Computed values

Crystal & Symmetry & System & Theory & Remark & Result & experiment \\
\hline
In$_{2}$BiP & P$\bar{4}$m2, No. 115 & - & RPA@r2SCAN & - & ΔH$_{f}$ -0.07 eV per atom & - \\
wurtzite AlSb & P63mc & - & r2SCAN & - & arithmetic mean of the Voigt and Reuss shear moduli 31.74 GPa; Young's modulus (Voigt–Reuss–Hill average) 80.04 GPa; relative energy E$_{rel}$ (reference: Pa$\bar{3}$ structure) -126.8 meV/atom; Poisson's ratio (Hill) 0.261; empirical-model Hv 4.793 GPa & AlSb (F-43m): Knoop hardness = 4 GPa; AlSb (zincblende, F-43m): shear modulus = 31.1 GPa (isotropic polycrystal average), Young's modulus = 79.4 GPa (isotropic polycrystal average), Poisson's ratio = 0.33 \\
Hf$_{2}$Zr$_{2}$Se$_{7}$Te & Cm, No. 8 & at 1.5 GPa & vdW-DF-cx & - & DOS within ~0.4 eV of E$_{F}$ 0.168 states/eV per atom & - \\
TiVGe$_{2}$Si$_{2}$ & F222, No. 22 & - & PBEsol & without LO-TO splitting & highest phonon wavenumber at q = 0 (without LO–TO splitting) 423 cm⁻¹ & - \\
UAsTe & P4/nmm, No. 129 & - & PBEsol & - & lowest Γ-point phonon frequency excluding acoustic modes (imaginary reported as negative) 55.44 cm⁻¹ & - \\
Sr$_{2}$AgO$_{2}$I & R$\bar{3}$m, No. 166 & - & DD-r2SCANH & - & calculated E$_{gap}$ 4.66 eV & - \\
Nb$_{3}$GeN & Cmcm, No. 63 & - & PET-OMat-S (machine-learned potential) & - & ΔH$_{f}$ -0.74 eV per atom & - \\
GdSbO$_{4}$ & I4$_{1}$/a, No. 88 & - & r2SCAN & - & ΔH$_{f}$ -2.52 eV per atom & - \\
Cs$_{2}$HfBr$_{5}$I & I4mm, No. 107 & -1% biaxial strain in the (110) plane & HLE17 & - & calculated E$_{gap}$ 2.88 eV & - \\
In6GaSb7 & R3 & - & LDA & - & cell volume per atom 33.1 Å3/atom & - \\
TiMnSb & P4/nmm, No. 129 & +1.12% shear strain between [001] and [100] & r2SCAN & - & calculated E$_{gap}$ 0.00 eV & - \\
Cd$_{6}$SeTe$_{5}$ & P3m1, No. 156 & - & r2SCAN50 & - & calculated minimum vertical band gap 3.533 eV & - \\
strontium copper oxychloride & I4/mmm, No. 139 & +3% uniaxial strain along [110], other dimensions held & SCAN+rVV10 & - & calculated E$_{gap}$ 0.00 eV & unstrained Sr2CuO2Cl2 (I4/mmm): optical gap = 2.0 eV (roughly, at the peak of the charge-transfer exciton, at an unstated temperature, from the optical absorption spectrum) \\
RbTlP & C2/m, No. 12 & - & PBEsol & - & cell volume per atom 29.2 Å3/atom & - \\
fcc argon & Fm$\bar{3}$m, No. 225 & - & HSE06+D3 & doubtful: the result may have an error that comes from the set-up or the analysis & bulk elastic modulus 4 GPa & bulk modulus = 2.7 GPa (solid, temperature above 0 K) \\
SnPb$_{5}$S$_{2}$Se$_{4}$ & C2/m, No. 12 & - & r2SCAN & doubtful & electron effective mass m* 0.14 mₑ & - \\